{"compound": "wülfingite (zinc dihydroxide)", "method": "HSE06", "theoretical minimum direct band gap [eV]": 4.91}
{"compound": "CaSiSe3", "space_group": "No. 14", "method": "HSE06", "theoretical minimum direct band gap [eV]": 3.39}
{"compound": "rock-salt baria", "space_group": "No. 225", "measured": "smallest direct gap = 3.98 eV (NaCl type, single crystal, 2 K, direct gap at X point), density = 5.992 g/cm³", "method": "HSE06", "theoretical minimum direct band gap [eV]": 3.30, "ρ_calc [g/cm³]": 6.02}
{"compound": "GeS (germanium(II) sulfide)", "space_group": "No. 29", "measured": "GeS (Pnma): smallest direct gap = 1.7 eV (single crystal, 20 K, photoreflectance)", "method": "HSE06", "theoretical minimum direct band gap [eV]": 1.55}
{"compound": "SnICl", "space_group": "No. 129", "method": "HSE06", "theoretical minimum direct band gap [eV]": 2.93}
{"compound": "Li2Be3S4", "space_group": "P-4m2", "method": "HSE06", "theoretical minimum direct band gap [eV]": 3.88}
{"compound": "YO(OH) (yttrium oxide hydroxide)", "space_group": "No. 11", "method": "HSE06", "theoretical minimum direct band gap [eV]": 5.84}
{"compound": "Ag3NbS4", "space_group": "P-43m", "method": "r²SCAN", "theoretical minimum direct band gap [eV]": 2.19}
{"compound": "ilmenite-type zinc tin trioxide", "measured": "band gap = 3.7 eV (powder, optical absorption)", "method": "HSE06", "theoretical minimum direct band gap [eV]": 3.48}
{"compound": "Sn2Cs2O3", "space_group": "No. 31", "method": "HSE06", "theoretical minimum direct band gap [eV]": 3.52}
{"compound": "TiLaSbO6", "space_group": "No. 149", "method": "r2SCAN+rVV10", "theoretical minimum direct band gap [eV]": 3.59}
{"compound": "AlKCs2O3", "space_group": "No. 12", "method": "HSE06", "theoretical minimum direct band gap [eV]": 4.40}
{"compound": "NaLiMg2Cl6", "space_group": "C2/m", "method": "HSE06", "theoretical minimum direct band gap [eV]": 7.09}
{"compound": "GaZn2Se3Br", "space_group": "No. 1", "method": "HSE06", "theoretical minimum direct band gap [eV]": 2.81}
{"compound": "Bi2TlO2Cl5", "space_group": "No. 9", "method": "HSE06+D3", "theoretical minimum direct band gap [eV]": 2.67, "ρ_calc [g/cm³]": 6.32}
{"compound": "Cs2S2O6", "space_group": "P63mc", "method": "HSE06", "theoretical minimum direct band gap [eV]": 6.96}
{"compound": "Cs2HfO3", "space_group": "Cmce", "method": "HSE06", "theoretical minimum direct band gap [eV]": 4.79, "ρ_calc [g/cm³]": 5.40, "formation energy ΔEcp relative to the most competing phases [meV per atom]": 58}
{"compound": "cubic double perovskite GaSr2SbO6", "method": "LDA", "theoretical minimum direct band gap [eV]": 1.43}
{"compound": "As2TeSe2", "space_group": "P21/c", "method": "HSE06", "theoretical minimum direct band gap [eV]": 1.86}
{"compound": "PdK2P2", "space_group": "No. 63", "method": "HSE06", "theoretical minimum direct band gap [eV]": 1.89}
{"compound": "LuCsSe2", "space_group": "No. 194", "method": "HSE06", "theoretical minimum direct band gap [eV]": 3.37}
{"compound": "HgSrBaF6", "space_group": "No. 156", "method": "r²SCAN", "theoretical minimum direct band gap [eV]": 3.29}
{"compound": "CdBrCl", "space_group": "No. 33", "method": "HSE06", "theoretical minimum direct band gap [eV]": 3.24}
{"compound": "β-hafnium nitride iodide", "method": "HSE06", "theoretical minimum direct band gap [eV]": 2.95}
{"compound": "ilmenite sodium metabismuthate", "space_group": "No. 148", "method": "HSE06", "theoretical minimum direct band gap [eV]": 2.78}
{"compound": "PbF2", "space_group": "Fm-3m", "measured": "band gap = 5.0 eV (cubic)", "method": "HSE06", "theoretical minimum direct band gap [eV]": 5.86}
{"compound": "Li5ReO6", "space_group": "C2/m", "method": "HSE06", "theoretical minimum direct band gap [eV]": 3.72}
{"compound": "matlockite-type bismuth(III) oxyiodide", "measured": "smallest direct gap = 1.94 eV (298 K, optical absorption), density = 7.922 g/cm³ (tetragonal, 298 K)", "method": "HSE06+D3", "theoretical minimum direct band gap [eV]": 2.60, "ρ_calc [g/cm³]": 8.39, "formation energy ΔEcp relative to the most competing phases [meV per atom]": -55}
{"compound": "Ag9GaTe2S4", "space_group": "P213", "method": "HSE06", "theoretical minimum direct band gap [eV]": 1.05}
{"compound": "SnRb4O4", "space_group": "No. 2", "method": "HSE06", "theoretical minimum direct band gap [eV]": 3.87}
{"compound": "BeLiAs", "space_group": "No. 129", "method": "HSE06", "theoretical minimum direct band gap [eV]": 1.92}
{"compound": "ordered LiBr0.25Cl0.75", "space_group": "No. 221", "method": "r²SCAN", "theoretical minimum direct band gap [eV]": 6.84}